[HISS+SOC] V2Fe [P-3m1]: average DOS within approximately ±0.2 eV of the Fermi level = 0.212 states/eV per atom
[PBEsol] BaRaPdO3 [C2/c]: volume = 18 Å³/atom
[rev-vdW-DF2] gallium(II) sulfide [R-3m], uniaxial strain ε = -1.5% along [0001]: volume = 22 Å³/atom; vs observed: unstrained GaS (P63/mmc): volume 21.57 Å³/atom (diffraction)
[HSE06] Ag2O3 [Fdd2], -3% biaxial strain in the (100) plane, other dimensions held: theoretical direct gap Eg,dir = 2.266 eV, ΔE vs. the undeformed cell = 16.74 meV atom⁻¹, mean in-plane normal stress in the tension-positive convention = -7.537 GPa
[BEEF-vdW] RbY2AgS4 [P-6m2]: volume = 25 Å³/atom
[r2SCAN] SrZnGaGe2 [I-4m2]: volume = 21 Å³/atom
[CHGNet 0.3.0 (machine-learned potential)] LaIr2P2 [I4/mmm], at 6 gigapascals (remark: doubtful: it relaxed to a cell whose proportions differ from the given one's by over 8%): softest optical mode frequency at q = 0 (negative if unstable) = 78.09 cm-1
[HSE06] SrPdCuGe2 [I-4m2]: average DOS within approximately ±0.2 eV of the Fermi level = 0.359 states/eV per atom, G_VRH = 35.32 GPa, Hill-averaged Young's modulus = 92.53 GPa, C11 = 143.8 GPa, C12 = 30.56 GPa, C13 = 64.28 GPa
[GW (G₀W₀@HSE06)] magnesium oxide, uniaxial strain ε = +1% along [001]: theoretical energy band gap = 8.1 eV; vs observed: unstrained MgO (Fm-3m): band gap 7.7 eV (approximate)
[r2SCAN+SOC] MgHg2ZnTe4 [P3m1]: volume = 33 Å³/atom
[HSE12s] FeCo4Zn3 [P4/mmm]: average DOS within approximately ±0.2 eV of the Fermi level = 0.249 states/eV per atom, spin polarization near EF = -22.49 %, largest local magnetic moment (spin contribution) = 3.603 Bohr magnetons
[PBEsol] AgIn2NiBiSb [C2], at 8 gigapascals: volume = 20 Å³/atom
[SG4] HfTiIr2Ag2Ga2 [P-4m2], on the lattice of HfTiIr2Cu2Ga2: theoretical energy band gap = 0.0 eV
[PBEsol] Cs2RbRhF6 [R-3]: cell parameter a = 6.523 Å, c lattice constant = 15.83 Å, ρ_calc = 4.854 g/cm3, nearest-neighbor distance averaged over all atoms = 2.278 Å
[PET-MAD-S 1.6 (machine-learned potential)] K5BrI4 [I4/mmm]: softest optical mode frequency at q = 0 (negative if unstable) = 20.50 cm-1
[PET-OMat-S (machine-learned potential)] NaAsS2 [Cc]: volume = 25 Å³/atom; vs observed: NaAsS2 (P21/c): volume 23.00 Å³/atom (diffraction)
[PET-OMAD-S (machine-learned potential)] Cs2RbTlCl4 [I4/mmm], uniaxial strain ε = -1% along [001] (remark: without LO-TO splitting): top zone-centre optical mode = 145 cm-1
[HSE06] Ru2CuAl3 [Cmmm], at 7.5 gigapascals: theoretical energy band gap = 0.0 eV
[HSE06] TaIr3Al2 [P4/mmm]: average DOS within approximately ±0.4 eV of the Fermi level = 0.243 states/eV per atom
[SevenNet-0 (machine-learned potential)] Ir5Ni [P4/mmm], +2% biaxial strain in the (110) plane: ΔE vs. the undeformed cell = 6.667 meV atom⁻¹, mean in-plane normal stress in the tension-positive convention = 3.684 GPa
[PET-MAD-S 1.6 (machine-learned potential)] HfTaGaC [P-3m1]: G_VRH = 105.9 GPa, Hill-averaged Young's modulus = 260.3 GPa, C11 = 276.8 GPa, C12 = 83.33 GPa, C13 = 106.2 GPa, C33 = 299.3 GPa
[PET-OMAD-S (machine-learned potential)] MgSnPbTe3 [Imm2] (remark: without LO-TO splitting): top zone-centre optical mode = 184 cm-1
[v2-sregTM] Cs3Li3P2 [R-3m]: theoretical direct gap Eg,dir = 1.795 eV
[WC] Mg4GeSe5 [I4/m]: volume = 21 Å³/atom
[PBEsol] KLi2Bi [R-3m] (remark: doubtful: the gap is so narrow that the bands may be inverted): electron band mass = 0.07 mₑ
[PBEsol] KGaSe2 [C2/c], (001) plane strained biaxially by +2.4%, remaining dimensions unchanged (remark: without LO-TO splitting): top zone-centre optical mode = 278 cm-1
[PBEsol] ZnO [F-43m], -2.4% uniaxial strain along [001]: softest optical mode frequency at q = 0 (negative if unstable) = 375.4 cm-1
[HSE06+D3(BJ)] MgSb2F8 [C2/m]: B0 = 39 GPa
[HISS] Zr2PdAl3 [R-3m]: average DOS within approximately ±0.2 eV of the Fermi level = 0.524 states/eV per atom
[PBEsol] TiRhPt [P63/mmc]: B0 = 240 GPa
[AM05] MnIn [P4/mmm] (remark: without LO-TO splitting): top zone-centre optical mode = 228 cm-1
[HSE06] CrNi4 [I4/m]: C33 = 311.8 GPa, C44 = 141.8 GPa, ν_VRH = 0.331, longitudinal wave speed cL in a polycrystal = 6.302 km/s, transverse sound velocity vt of the polycrystalline aggregate = 3.164 km/s, θD^el = 483.5 K